Simulation summary

With GGA-PBE, we obtain for In-site Pb (site 2 of 3) in ordered In0.6Ga0.4P (Cm, no. 8) (substitution level 1/9) a length of lattice vector a of 7.134 Å, a b lattice parameter of 4.118 Å, a c-axis length of 16.94 Å, a mean dopant–neighbour distance over the 4 closest atoms of 2.678 Å and a ΔV/V (per-atom volumes) of 1.873 %.
Calculations on As substituting for S (next to 3 Ta) in NbTaS2Se2 (P3m1) (1 in 8) with PBE+D3(BJ) yield a length of lattice vector a of 3.393 Å, a c-axis length of 12.07 Å, a mean dopant–neighbour distance over the 3 closest atoms of 2.565 Å and a ΔV/V (per-atom volumes) of -0.022 %.
Calculations on Sc-site Ga in YScIn2N4 (R-3m, no. 166) (substitution level 1/4) with r²SCAN yield a length of lattice vector a of 3.326 Å, a c-axis length of 31.80 Å, a mean dopant–neighbour distance over the 6 closest atoms of 2.245 Å and a ΔV/V (per-atom volumes) of -0.729 %.
With GGA-PBE, we obtain for K2PtC2 (P-3m1, no. 164) (ε_biaxial = +2%, strain plane (0001)) a length of lattice vector a of 5.292 Å and a c-axis length of 5.217 Å. In experiments on unstrained K2PtC2 (P-3m1), a = 5.123 Å (298 K, neutron powder diffraction).